Calculated properties

| formula | space group | system | theory | remark | result | experimental value |
|---|---|---|---|---|---|---|
| AgFeS2 | Pna2_1, #33 | - | r2SCAN meta-GGA | - | energy of formation -0.44 eV per atom | - |
| Lu3MgCo7Ga | R3m, #160 | - | r2SCAN meta-GGA | - | energy of formation -0.23 eV per atom | - |
| Ag3CrF6 | R-3c, #167 | - | r2SCAN meta-GGA | - | bulk modulus 39 GPa | - |
| SrCa2Pb4S7 | P1, #1 | - | a search for surface states (r2SCAN+rVV10) | may differ on a face or cut of like energy | computed reach of empty surface states into the gap 0.00 eV; computed reach of filled surface states into the gap 0.00 eV; computed part of the gap that surface states fill 0.00 eV | - |
| ZnSiP2 | Pna21 | - | r2SCAN meta-GGA | - | bulk modulus 93 GPa | ZnSiP2 (I-42d): bulk modulus = 97.5 GPa (powder) |
| Ti2Ru3Sb2 | R3m, #160 | - | r2SCAN meta-GGA | - | density 9.08 g/cm³; cohesive energy 5.41 eV/atom | - |
| Cs4Bi2O5 | P2_1/m, #11 | (10-1) surface | r2SCAN+rVV10 | - | surface energy 0.26 J/m² | - |
| MgCd5Sn6As12 | C2 | - | HSE06 hybrid DFT | - | energy of formation -0.22 eV per atom | - |
| MoSe4 | P4/mcc, #124 | - | r2SCAN+rVV10 | - | computed band gap 0.00 eV | - |
| Ti3SiB4 | Pmmm, #47 | - | a learned potential, on a structure that the potential relaxed and DFT didn't | - | volume by a learned potential, on a structure that it relaxed and DFT didn't 9.84 Å³ per atom; formation energy by a learned potential, on a structure that it relaxed and DFT didn't -0.820 eV per atom; energy above rivals by a learned potential, on a structure that it relaxed and DFT didn't 145 meV per atom | - |
| Ag3VS4 | P-43m | elements: metals | r2SCAN meta-GGA | - | energy of the cheapest swap of two unlike atoms 1.91 eV | - |
| SrRuO3(O2) | P-1, #2 | - | r2SCAN meta-GGA | - | bulk modulus 55 GPa | - |
| Si2O3Cl2 | C2 | - | derived from a search for surface states (r2SCAN+rVV10) | a learned potential puts a cut that couldn't be used 0.22 J/m² lower | share of the crystal's semilocal gap that the face keeps 44 % | - |
| LuIr3Ge2 | Imma, #74 | He_i | DFT-LDA | - | binding energy of one added He atom -1.10 eV; volume that one added He atom takes up 1.5 Å³; change of the cell's net moment with one He atom added 0.00 μB | - |
| CrVN2 | P63/mmc | (10-14) surface | r2SCAN meta-GGA | - | work function 4.04 eV | - |
| 2H-MoS2 | P63/mmc | - | r2SCAN+rVV10 | - | volume 18.2 Å³ per atom | volume = 17.86 Å³/atom (diffraction) |
| Li2CdGeO4 | I-42m, #121 | - | HSE06 hybrid DFT | - | volume 11.6 Å³ per atom | Li2CdGeO4 (Pmn21): volume = 11.65 Å³/atom (diffraction) |
| Mo2Ga2C | P6_3/mmc, #194 | (0001) surface, slab: large | RPBE | - | adsorption energy of C by RPBE 2.39 eV; adsorption energy of O by RPBE -0.39 eV; adsorption energy of C less that of O by RPBE 2.78 eV | - |
| Y7Cu16WO32 | P1, #1 | - | r2SCAN+U | the magnetic order is undecided | largest atomic moment 0.63 μB; magnetisation 0.14 T; lead of parallel spins over the best other order -3 meV per magnetic atom | - |
| Bi2Ti2O7 | P4_12_12, #92 | (113) surface | r2SCAN meta-GGA | - | surface energy 0.83 J/m² | - |
| Hf2GeSi3 | Amm2, #38 | - | r2SCAN meta-GGA | - | bulk modulus 132 GPa | - |
| GdFeO3-type BiRhO3 | - | - | HSE06 hybrid DFT | - | computed least direct gap 2.02 eV; computed band gap with spin-orbit coupling 1.71 eV; density 9.97 g/cm³ | band gap = 1.3 eV (powder, diffuse reflectance) |
| NiMn2O4 | P4_122, #91 | - | r2SCAN+U | - | overpotential of oxygen evolution 0.89 V; free energy of the step from OH to O 2.12 eV; free energy of adsorbed OH 1.07 eV; distance from 1.6 eV of the free energy of the step from OH to O 0.52 eV | - |
| La2SnO | Cmcm, #63 | elements: metals | r2SCAN meta-GGA | - | energy of the cheapest swap of two unlike atoms 5.79 eV | - |